{"compound": "cubic Ca4Pd3Ag (111)", "space_group": "Im-3m, no. 229", "method": "DFT-r2SCAN", "surface energy γ [J m-2]": 0.84}
{"compound": "tetragonal Sr4Ga8Ge15", "space_group": "I-42m, no. 121", "method": "r²SCAN+rVV10", "maximum directional lattice thermal conductivity at 300 K from the Boltzmann transport equation with r2SCAN [W/(m·K)]": 1.22}
{"compound": "orthorhombic K2PdTe", "space_group": "Cmcm, no. 63", "method": "DFT-HSE06", "volume per atom [Å³/atom]": 32.0}
{"compound": "triclinic Al32O47", "space_group": "P1, no. 1", "method": "DFT-HSE06", "computed bandgap energy [eV]": 4.87}
{"compound": "TmY7Ac8O24", "space_group": "P-1", "method": "DFT-r2SCAN", "static k value": 31.1}
{"compound": "tetragonal Ra2TiSi2O8", "space_group": "P4bm, no. 100", "system": "temperature: 300", "method": "DFT-r2SCAN", "c-axis phonon thermal conductivity κph at T = 300 K (Boltzmann transport equation, r²SCAN meta-GGA) [W/(m·K)]": 0.99}
{"compound": "GeVO4F", "space_group": "P21/m", "method": "r²SCAN+rVV10", "magnetic moment [μB per atom]": 0.00}
{"compound": "hexagonal GeTa5N4", "space_group": "P-6m2, no. 187", "method": "r²SCAN, from the Fermi surface", "mean plasma energy ħω_p [eV]": 2.99}
{"compound": "monoclinic LaInSb2 (110)", "space_group": "P2_1/m, no. 11", "method": "r²SCAN+rVV10", "electron work function [eV]": 3.75}
{"compound": "rhombohedral Bi2Sn2Te3", "space_group": "R-3m, no. 166", "method": "r²SCAN, intrinsic part, bands filled at 300 K", "spin Hall conductivity (r2SCAN) [ħ/e S/cm]": 237, "σSH (r2SCAN, spin ∥ spin current) [ħ/e S/cm]": 172}
{"compound": "orthorhombic germanium telluride (GeTe)", "space_group": "Cmc2_1, no. 36", "experiment": "GeTe (distorted rock-salt, R3m): refractive index 6 (electronic part, low-frequency (long-wavelength) limit)", "method": "HSE06, on the structure from r²SCAN+D4, of the electrons alone, at long wavelengths", "HSE06 birefringence": 1.583, "HSE06 refractive index": 5.394}
{"compound": "tetragonal Mg2CdSb2", "space_group": "P4_2/nmc, no. 137", "system": "temperature: 300", "method": "Boltzmann equation in r²SCAN+rVV10", "r2SCAN BTE lattice thermal conductivity at 300 K, averaged over x, y and z [W/(m·K)]": 1.31, "minimum over directions of the lattice thermal conductivity κl at 300 K from r2SCAN Boltzmann transport [W/(m·K)]": 1.14, "ratio of maximum to minimum directional lattice thermal conductivity at 300 K from the Boltzmann transport equation with the r2SCAN functional": 1.22, "mean phonon Γ/ω (r2SCAN+vdW, 300 K) [%]": 2.8, "relative coherence contribution to the lattice thermal conductivity at 300 K (dispersion-corrected r2SCAN) [%]": 13}
{"compound": "ScIrS3", "space_group": "Pnma", "system": "(010) surface", "method": "DFT-r2SCAN", "remark": "perhaps lowered by a distortion", "surface energy γ [J m-2]": 0.80}
{"compound": "half-Heusler MgCuSn", "method": "r²SCAN, from the optical spectrum", "intraband plasma energy ħω_p [eV]": 7.12}
{"compound": "cubic AgCd3", "space_group": "Pm-3m, no. 221", "method": "DFT-r2SCAN", "Fermi velocity (RMS average) [10⁵ m/s]": 14.04, "plasma frequency for light polarized along a [eV]": 9.03, "b-axis plasma frequency [eV]": 9.03, "c-axis plasma energy ħω_p [eV]": 9.03}
{"compound": "orthorhombic BaTiO(TeO3)2", "space_group": "Ama2, no. 40", "method": "DD-r²SCANH with spin-orbit coupling", "computed bandgap energy [eV]": 3.73}
{"compound": "hexagonal Nb3MoB8", "space_group": "P6/mmm, no. 191", "method": "DFT-r2SCAN", "G [GPa]": 188, "Young modulus [GPa]": 467}
{"compound": "Cs2BiSb", "space_group": "P212121", "method": "DFT-HSE06", "maximum directional lattice thermal conductivity κ_lat at T = 300 K (BTE with HSE06 force constants) [W/(m·K)]": 0.27}
{"compound": "orthorhombic SrTi2O5", "space_group": "Pmmn, no. 59", "system": "temperature: 300", "method": "DFT-r2SCAN", "maximum directional lattice thermal conductivity at 300 K from the Boltzmann transport equation with r2SCAN [W/(m·K)]": 10.66, "isotopically pure average lattice thermal conductivity at 300 K (r2SCAN, BTE) [W/(m·K)]": 7.07, "τ_4ph⁻¹/τ_tot⁻¹ for heat-carrying modes (r2SCAN-BTE, T = 300 K) [%]": 5.1, "phonon mean free path at 50% cumulative lattice thermal conductivity at 300 K (BTE, r2SCAN) [nm]": 21.9, "a-axis lattice thermal conductivity at 300 K (r2SCAN, phonon BTE) [W/(m·K)]": 6.15, "lattice thermal conductivity along the b axis at 300 K (BTE, r2SCAN) [W/(m·K)]": 10.66}
{"compound": "cubic AgTe", "space_group": "Fm-3m, no. 225", "experiment": "AgTe (Pnma): volume 25.74 Å³/atom (diffraction)", "method": "r²SCAN+rVV10", "volume per atom [Å³/atom]": 24.2}
{"compound": "monoclinic Sn2As5", "space_group": "C2/m, no. 12", "method": "DFT-r2SCAN", "compression modulus [GPa]": 16}
{"compound": "orthorhombic vanadium dioxide (VO2)", "space_group": "Pbca, no. 61", "method": "r²SCAN+U", "energy above the convex hull of competing phases [meV/atom]": 6}
{"compound": "tetragonal Ba3SiO", "space_group": "I4/mcm, no. 140", "method": "DFT-r2SCAN", "density [g/cm³]": 4.91, "energy above the convex hull of competing phases [meV/atom]": 11, "cohesive energy per atom [eV/atom]": 4.11}
{"compound": "orthorhombic AgInGa2As2S2", "space_group": "Pmm2, no. 25", "method": "DFT-HSE06", "magnetic moment [μB per atom]": 0.00}
{"compound": "Si3C2S2", "space_group": "P42/nmc", "method": "r²SCAN+D4", "a-axis lattice thermal conductivity at 300 K (r2SCAN, phonon BTE) [W/(m·K)]": 158.67, "lattice thermal conductivity along the b axis at 300 K (BTE, r2SCAN) [W/(m·K)]": 158.67, "c-axis phonon thermal conductivity κph at T = 300 K (Boltzmann transport equation, r²SCAN meta-GGA) [W/(m·K)]": 4.10, "τ_4ph⁻¹/τ_tot⁻¹ for heat-carrying modes (r2SCAN-BTE, T = 300 K) [%]": 3.0, "phonon mean free path at 50% cumulative lattice thermal conductivity at 300 K (BTE, r2SCAN) [nm]": 199.9, "isotopically pure average lattice thermal conductivity at 300 K (r2SCAN, BTE) [W/(m·K)]": 116.32}
{"compound": "tetragonal zinc silicate (Zn2SiO4)", "space_group": "I-42m, no. 121", "method": "DFT-r2SCAN", "electronic contribution to the dielectric constant": 3.03, "frequency of the lowest Γ-point optical mode [cm⁻¹]": 144, "highest zone-centre vibrational frequency including the LO shift [cm⁻¹]": 1000, "mean polar phonon frequency [cm⁻¹]": 271}
{"compound": "CsB2C12", "space_group": "P6/m", "method": "r²SCAN, at 300 K with vibrations", "V(300 K) from r2SCAN with phonon contributions [Å³/atom]": 16.24}
{"compound": "zinc-blende BeS", "space_group": "F-43m", "system": "temperature: 300", "method": "Boltzmann equation in the hybrid HSE06", "average lattice thermal conductivity at 300 K (HSE06) [W/(m·K)]": 169.0, "smallest eigenvalue of κ_lat (HSE06, phonon BTE, T = 300 K) [W/(m·K)]": 168.82, "highest-to-lowest directional ratio of lattice thermal conductivity κl at 300 K obtained by solving the BTE with HSE06": 1.00, "mean relative phonon linewidth at 300 K (BTE, HSE06) [%]": 0.30, "fractional contribution of the wave-like channel to κph at T = 300 K (BTE, HSE06 force constants) [%]": 0.48}
{"compound": "Zr4BeSiB6", "space_group": "Pmm2", "method": "DFT-r2SCAN", "heat of formation [eV/atom]": -0.89}
{"compound": "KAgTa2Si4O14", "space_group": "P21", "system": "(10-1) surface", "method": "DFT-r2SCAN", "remark": "perhaps lowered by a distortion", "surface energy γ [J m-2]": 1.20}
{"compound": "tetragonal HfPd2Ag3", "space_group": "P4/mmm, no. 123", "method": "DFT-PBEsol", "heat of formation [eV/atom]": -0.37}
{"compound": "trigonal HfAs2S2", "space_group": "P-3m1, no. 164", "method": "r²SCAN+rVV10", "phonon mean free path at 50% cumulative lattice thermal conductivity at 300 K (BTE, r2SCAN) [nm]": 99.4, "τ_4ph⁻¹/τ_tot⁻¹ for heat-carrying modes (r2SCAN-BTE, T = 300 K) [%]": 17.0}